DFT results

| formula | space group | system | method | remark | result | measured |
|---|---|---|---|---|---|---|
| Mo₃V₄ | R3̄m | - | MACE-MPA-0 (machine-learned potential) | - | arithmetic mean of the Voigt and Reuss shear moduli 65.59 GPa; VRH Young's modulus 181.3 GPa; elastic stiffness constant C11 329.8 GPa; elastic stiffness constant C12 197.7 GPa; elastic stiffness constant C13 229.5 GPa; elastic stiffness constant C33 336.4 GPa | - |
| PbHgAg₂Se₂Te₂ | Fmm2 | - | vdW-DF3-opt1 | - | calculated VBM–CBM gap 0.00 eV | - |
| BiLi₂Rb | Pmmn | on the lattice of CsLi2Bi | DD-RSH-CAM | - | calculated VBM–CBM gap 0.76 eV | - |
| RhV | Cmmm | +3% biaxial strain in the (100) plane | MS2 | - | density of electronic states g(E) within roughly 0.2 eV on either side of the Fermi level 0.480 states/eV per atom; average v_F 3.225 10⁵ m/s | - |
| NbGe | P6₃/mmc | - | TM | - | heat of formation -0.17 eV/atom | - |
| CuAgZr | I4mm | - | AM05 | - | density of electronic states g(E) within roughly 0.2 eV on either side of the Fermi level 0.529 states/eV per atom; average v_F 2.785 10⁵ m/s | - |
| Ag₂MgSiS₄ | I4̄2m | - | RS-DDH+SOC | - | calculated lowest direct bandgap 2.981 eV | - |
| K3AgCl4 | Cmmm | on the lattice of K3NaCl4 | G0W0+BSE | - | E_B of the lowest-lying direct exciton 1.599 eV; refractive index at λ = 589 nm from the Bethe–Salpeter equation 1.695 | - |
| GeBi₂Te₄ | R3m | - | r2SCAN+rVV10 | doubtful | effective mass of electrons 0.19 m0 | - |
| SnAl₂Fe₃ | P3̄m1 | - | r2SCAN+SOC | - | net spin moment 0.85 μB per atom | - |
| Mn3HgTe4 | R3m | - | MACE-MPA-0 (machine-learned potential) | not the ground state; without LO-TO splitting | highest Γ-point phonon frequency 174 cm^-1 | - |
| chromium monoboride | Cmcm | +1.2% shear strain between [100] and [010] | WC | - | density of electronic states g(E) within roughly 0.2 eV on either side of the Fermi level 0.673 states/eV per atom; average v_F 3.388 10⁵ m/s | - |
| LaCu2Al3 | P6/mmm | - | AM05 | - | bulk modulus K 99 GPa | - |
| HgPb₂S₃ | C2/m | - | r2SCAN | - | effective mass of electrons 0.20 m0 | - |
| HfZr2Cu | P4/mmm | - | r2SCAN+D3(BJ) | - | heat of formation -0.08 eV/atom | - |
| Ga₂ZnCuLa | I4̄m2 | - | HSEsol | without LO-TO splitting | highest Γ-point phonon frequency 219 cm^-1 | - |
| Al₃GaN₄ | C2/m | -1% biaxial strain in the (001) plane | LDA | - | calculated lowest direct bandgap 3.653 eV | Al0.75Ga0.25N (alloy, wurtzite, P63mc): band gap = 5.25 eV (film, 300 K, deep-UV photoluminescence) |
| SnLaCd | P6₃/mmc | - | r2SCAN+SOC | - | average volume per atom 28.0 Å^3/atom | - |
| Bi₂Ni₂LaMg | P3̄m1 | - | PBEsol | - | lowest optical-branch frequency at the BZ center (negative for an imaginary mode) 57.37 cm^-1 | - |
| Sn₂As₂Te₅ | P3̄m1 | +2% biaxial strain in the (0001) plane, other dimensions held | HSE06 | - | calculated VBM–CBM gap 0.32 eV | - |
| Zn3CoN | P4/mmm | - | r2SCAN | - | density of electronic states g(E) within roughly 0.2 eV on either side of the Fermi level 0.264 states/eV per atom; near-E_F spin polarization -16.29 %; maximum local spin moment 0.908 Bohr magnetons | - |
| Zr₂HfN₄ | Cm | - | r2SCAN | - | ω_max(Γ) of the simulation cell 745.6 cm^-1; enthalpy of mixing ΔH_mix from the C2/m end members Hf₃N₄ and Zr₃N₄ 2.313 meV/atom | - |
| NbMo | Fd3̄m | - | r2SCAN | - | calculated density 9.425 g/cm^3; average nearest-neighbour interatomic distance 2.785 Å; lattice parameter a 6.433 Å; mean distance d_avg of the 8 nearest atoms from the Mo site 2.785 Å | - |
| ScKO₂ | R3m | - | MN15-L | - | calculated VBM–CBM gap 4.56 eV | - |